When NaPbSeI (space group R3m) is calculated with GGA-PBEsol, the calculated lowest direct bandgap is 2.079 eV.
When rhombohedral TlCu2InCl6 (space group #148) (at 1 GPa) is calculated with SCAN0, the calculated lowest direct bandgap is 4.039 eV.
When monoclinic Ti2HgCl4 (space group #12) (at 0.5 GPa) is calculated with HISS+SOC, the calculated lowest direct bandgap is 0.953 eV.
We ran BLYP on cubic CsCdCl3 (space group Pm-3m) (+3% biaxial strain in the (001) plane) and found that its calculated lowest direct bandgap is 1.565 eV. When unstrained CsCdCl3 (P63/mmc) is measured, the optical gap is 4.75 eV (optical absorption).
When AgAlSiTe4 (space group I-4) is calculated with SG4, the calculated lowest direct bandgap is 1.572 eV.
We ran HSE03 on monoclinic Pb3SnS4 (space group #12) (+0.75% biaxial strain in the (001) plane) and found that its calculated lowest direct bandgap is 0.436 eV.
We ran evGW0@r2SCAN on NbRhSn half-Heusler (+1.5% uniaxial strain along [111]) and found that its calculated lowest direct bandgap is 1.516 eV.
We ran HSE on orthorhombic sulfur dioxide (SO2) (space group #40) and found that its calculated lowest direct bandgap is 6.402 eV.
We ran GGA-PBEsol on tetragonal ordered Mg0.5Zn0.5O (space group #115) and found that its calculated lowest direct bandgap is 1.637 eV. Experimentally, Mg0.5Zn0.5O (alloy, P63mc) has a band gap of 4.5 eV (film).
We ran HSE on rhombohedral K2RbBiF6 (space group #146) (+3% biaxial strain in the (11-20) plane, other dimensions held) and found that its calculated lowest direct bandgap is 6.247 eV.
When monoclinic NbSe2Br2 (space group #12) is calculated with HISS, the calculated lowest direct bandgap is 2.267 eV.
We ran DFT-LDA on orthorhombic ordered In0.6Ga0.4P0.8As0.2 (space group #44) (-1.5% biaxial strain in the (001) plane) and found that its calculated lowest direct bandgap is 0.343 eV.
We ran WC on orthorhombic tantalum pentoxide (Ta2O5) (space group #65) (+5.4% shear strain between [100] and [010]) and found that its calculated lowest direct bandgap is 3.033 eV. As measured, unstrained Ta2O5 (Amm2) has a band gap of 4.0 eV (powder, diffuse reflectance).
We ran HSE on stannite Cu2ZnGeSe4 (space group I-42m) (+2% biaxial strain in the (001) plane, other dimensions held) and found that its calculated lowest direct bandgap is 0.766 eV, its energy difference ΔE with respect to the unstrained lattice is 7.424 meV/atom and its mean in-plane stress (negative in compression) is 2.619 GPa. Measurements on unstrained Cu2ZnGeSe4 (I-4) find a band gap of 1.38 eV (powder, diffuse reflectance).
When orthorhombic PbZnS2 (space group #31) is calculated with DD-RSH-CAM, the calculated lowest direct bandgap is 3.305 eV.
We ran TASK on trigonal In5GaP5As (space group #156) and found that its calculated lowest direct bandgap is 1.074 eV.